{"compound": "C7H4F2Se", "space_group": "P2_1/m, no. 11", "system": "under an applied pressure of 1 GPa", "method": "HSE06+D3", "computed Eg^dir [eV]": 1.996}
{"compound": "ZnSe (zinc selenide)", "space_group": "I4/m, no. 87", "method": "HSE06", "computed Eg^dir [eV]": 2.379, "experimental value": "ZnSe (F-43m): band gap = 2.7 eV (bulk)"}
{"compound": "La4Sc3InO12 (lanthanum scandium indium oxide)", "space_group": "P-1, no. 2", "system": "at the lattice parameters of La4InGa3O12", "method": "r2SCAN", "computed Eg^dir [eV]": 4.938}
{"compound": "Pb6S2SeTe3", "space_group": "Pmmm", "system": "+1.5% biaxial strain in the (001) plane, other dimensions held", "method": "r2SCAN", "computed Eg^dir [eV]": 0.396}
{"compound": "C7H5P", "space_group": "Pc, no. 7", "method": "HSE06+D3", "computed Eg^dir [eV]": 4.152, "orientationally averaged effective hole mass (harmonic average) [mₑ]": 2.795}
{"compound": "Ta2Co2AlBi intermetallic", "space_group": "I-42d, no. 122", "method": "HSE06", "computed Eg^dir [eV]": 1.395}
{"compound": "epsilon-O", "space_group": "C2/m", "system": "at 6 GPa", "method": "CAM-B3LYP", "computed Eg^dir [eV]": 4.619}
{"compound": "C4H6N4O4", "space_group": "R-3, no. 148", "system": "under an applied pressure of 6 GPa", "method": "HSE06+D3(BJ)", "computed Eg^dir [eV]": 4.093}
{"compound": "Be2Mg3Se2Te3", "space_group": "R3m, no. 160", "system": "at the lattice parameters of Be2Cd3Se2Te3", "method": "SCAN", "computed Eg^dir [eV]": 1.804}
{"compound": "ordered Cs0.5K0.5Te0.5Se0.5", "space_group": "P3m1, no. 156", "system": "uniaxial strain ∥ [11-20]: +2.4%, transverse dimensions constant", "method": "HSE06", "computed Eg^dir [eV]": 1.812, "orientationally averaged effective hole mass (harmonic average) [mₑ]": 1.829, "E_strain [meV atom⁻¹]": 1.698, "applied uniaxial stress (σ > 0 for tension) [GPa]": 0.519}
{"compound": "Bi3InS6 (bismuth indium sulfide)", "space_group": "R3m, no. 160", "system": "under an applied pressure of 0.5 GPa", "method": "optB86b-vdW", "computed Eg^dir [eV]": 0.826}
{"compound": "ordered Ga0.625Al0.375Se0.625S0.375", "space_group": "P3m1, no. 156", "system": "under an applied pressure of 3 GPa", "method": "HSE12", "computed Eg^dir [eV]": 2.701}
{"compound": "BaHSe2Y", "space_group": "P4/mmm, no. 123", "method": "CAM-B3LYP", "computed Eg^dir [eV]": 5.478}
{"compound": "AsLaO3", "space_group": "R3m, no. 160", "system": "at the lattice parameters of LuAsO3", "method": "mTASK", "computed Eg^dir [eV]": 5.545}
{"compound": "ordered CuScSeTe0.5S0.5", "space_group": "P1, no. 1", "system": "at the lattice parameters of Cu2Al2Se2TeS", "method": "HSE06", "computed Eg^dir [eV]": 2.027}
{"compound": "FeSi-type RuSi", "space_group": "P2_13, no. 198", "system": "under uniaxial strain of +1.6% in the [110] direction", "method": "EV93", "computed Eg^dir [eV]": 0.331, "experimental value": "unstrained RuSi (P213): band gap = 0.26 eV (electrical transport)"}
{"compound": "K6OSe2", "space_group": "P-3m1", "method": "DSH", "computed Eg^dir [eV]": 3.856, "median optical transition energy [eV]": 8.039}
{"compound": "Li2AgAsSeS3", "space_group": "Cm", "system": "+2.4% biaxial strain in the (100) plane, other dimensions held", "method": "TASK", "computed Eg^dir [eV]": 2.379}
{"compound": "B4N5Sc", "space_group": "Imm2, no. 44", "method": "HSE12s", "computed Eg^dir [eV]": 1.292, "median optical transition energy [eV]": 9.569}
{"compound": "Cs2InBiBr6 (cesium indium bismuth bromide)", "space_group": "Fm-3m, no. 225", "method": "WC", "computed Eg^dir [eV]": 0.803}
{"compound": "BiGe2ScTe5", "space_group": "P3m1, no. 156", "method": "r2SCAN+rVV10", "computed Eg^dir [eV]": 0.706}
{"compound": "KSScSe", "space_group": "R3m, no. 160", "method": "PBEsol+SOC", "computed Eg^dir [eV]": 1.958}
{"compound": "SnTe (tin telluride)", "space_group": "Pnma, no. 62", "system": "(100) in-plane biaxial strain of +2.4%, no out-of-plane cell relaxation", "method": "r2SCAN+rVV10", "computed Eg^dir [eV]": 0.816, "experimental value": "unstrained SnTe (NaCl type, Fm-3m): band gap = 0.3 eV"}
{"compound": "chalcopyrite-type P2SnZn", "method": "HSE06", "computed Eg^dir [eV]": 1.727, "median optical transition energy [eV]": 5.038, "experimental value": "band gap = 1.66 eV (298 K, direct)"}
{"compound": "ordered Cs0.5Rb0.5H", "space_group": "P4/mmm, no. 123", "system": "-2.4% biaxial strain parallel to (110)", "method": "AM05", "computed Eg^dir [eV]": 2.715}
{"compound": "Rb2Na3Br5", "space_group": "C2/m", "system": "+0.5% uniaxial strain along [001]", "method": "rSCAN", "computed Eg^dir [eV]": 4.591}
{"compound": "As3B2In2P", "space_group": "Cm, no. 8", "system": "-1.5% biaxial strain parallel to (010)", "method": "HSE03", "computed Eg^dir [eV]": 0.273}
{"compound": "Al2GeLi2O6", "space_group": "C2/m, no. 12", "method": "HSE06", "computed Eg^dir [eV]": 6.999}
{"compound": "MgO8P2Sn", "space_group": "C2/m, no. 12", "system": "+0.5% biaxial strain parallel to (010)", "method": "HSE06", "computed Eg^dir [eV]": 4.983}
{"compound": "Nb2O5 (niobium oxide)", "space_group": "C2/m, no. 12", "method": "DD-r2SCANH", "computed Eg^dir [eV]": 5.256, "experimental value": "Nb2O5 (orthorhombic, Pbam): band gap = 3.5 eV"}
{"compound": "ordered Sn0.5Si0.5O2", "space_group": "Cmmm, no. 65", "method": "PBEsol", "computed Eg^dir [eV]": 2.109}
{"compound": "Mg2Pb5S5Se2", "space_group": "Cm, no. 8", "method": "LDA", "computed Eg^dir [eV]": 0.720}